Simulation summary

Measurements on CoSb3 (Im-3) find a formation enthalpy of -0.174 eV/atom (skutterudite).
Q: What does r2SCAN+rVV10 give for skutterudite cobalt triantimonide?
A: The energy of formation is -0.2 eV per atom.

Task: estimate the r2SCAN, corrected for spin-orbit coupling result for Pb2(VO)3(SeO3)5 (space group Pnma, orthorhombic).
Answer: energy of formation -1.5 eV per atom

Q: What does BEEF-vdW, with its ensemble's spread give for L12 NbRh3?
A: The energy of formation is -0.5 eV per atom.

In experiments on Cs2SO4 (Pnma), the formation enthalpy is -339.38 kcal/mol (298 K).
Task: estimate the r2SCAN+D3 result for orthorhombic cesium sulfate.
Answer: energy of formation -2.1 eV per atom

Experimentally, Na2W2O7 (Cmce) has a formation enthalpy of -2485 kJ/mol.
Task: estimate the HSE result for sodium ditungstate (space group Cmce, orthorhombic).
Answer: energy of formation -2.2 eV per atom

Q: What does r2SCAN+D3 give for Nd10OSe14 (space group I41/acd)?
A: The energy of formation is -2.3 eV per atom.

Q: What does HSE06, corrected for spin-orbit coupling give for CsYTe3O8 (space group R-3, rhombohedral)?
A: The energy of formation is -1.7 eV per atom.

Experimentally, YAl3 (P63/mmc) has a formation enthalpy of -185.6 kJ/mol (Calvet calorimetry).
Q: What does r²SCAN give for D019 YAl3 (space group P63/mmc)?
A: The energy of formation is -0.5 eV per atom.

Q: What does SCAN give for Ru2Ge3 (space group P-4c2, tetragonal)?
A: The energy of formation is -0.4 eV per atom.

When YGa (Cmcm) is measured, the formation enthalpy is -140 kJ/mol (powder, high-temperature direct synthesis calorimetry).
Task: estimate the RPA result for YGa (space group Cmcm) (on the r2SCAN structure).
Answer: energy of formation -0.8 eV per atom

When Cs2CrO4 (Pnma) is measured, the formation enthalpy is -341.45 kcal/mol (298.15 K, solution calorimetry).
Q: What does GGA-PBE give for cesium chromate (space group Pnma, orthorhombic)?
A: The energy of formation is -2.1 eV per atom.

Q: What does RPBE give for inverse spinel cobalt gallate (space group Imma, orthorhombic)?
A: The energy of formation is -1.3 eV per atom.

Q: What does HSE06+D3 give for cadmium indium sulfide (space group Fd-3m, cubic)?
A: The energy of formation is -0.8 eV per atom.

Measurements on ZnF2 (P42/mnm) find a formation enthalpy of -764.4 kJ/mol (298 K, fluorine bomb calorimetry).
Q: What does r2SCANh give for rutile zinc fluoride?
A: The energy of formation is -2.6 eV per atom.

Task: estimate the r2SCAN+D4 result for T′-neodymium cuprate (space group I4/mmm, tetragonal).
Answer: energy of formation -2.9 eV per atom

Task: estimate the r²SCAN result for ScSI (space group Pmmn, orthorhombic).
Answer: energy of formation -1.9 eV per atom